Computed values

crystal, symmetry, case, expt., functional, remark, result
BaPtGe, P213, -, volume = 25.59 Å³/atom (diffraction), PET-OMAD-S (machine-learned potential), -, cell volume per atom 25.5 Å3/atom
Au4Cl3N3, C2, -, -, SCAN, doubtful: the gap is so narrow that the bands may be crossed or inverted, calculated E_gap 0.12 eV
Cu7Ni, Fm-3m, "neutral vacant copper site (next to 12 Cu), Ni-rich environment, 32 atoms per supercell", -, DFT-PBEsol, -, defect formation enthalpy ΔHf 1.21 eV
cristobalite-type GeO2, P41212, "(100) surface, 7.4 Å slab", -, HSE06@PBE, -, ionization energy 8.92 eV
ordered MoS1.75Se0.25, Pm, "substitutional bismuth impurity at the molybdenum site (site 3 of 4), sublattice concentration 1/8", -, DFT-PBEsol, doubtful: it includes the strain energy of another functional's geometry, substitutional energy 6.32 eV
Ag2AuC6N6Rb3, P-1, -, -, PET-OMat-S (machine-learned potential), -, cell volume per atom 27.7 Å3/atom
CuIrSc4Zn2, R-3m, -, -, r²SCAN+SOC, "doubtful: the average over energy may be far from the value at the Fermi level itself, and can even change the other way", mean density of states in a window of roughly ±0.4 eV centred on EF 0.566 states/eV per atom
MoSTe, -, sheet, -, DFT-PBE, doubtful, orientationally averaged effective hole mass (harmonic average) 5.334 m0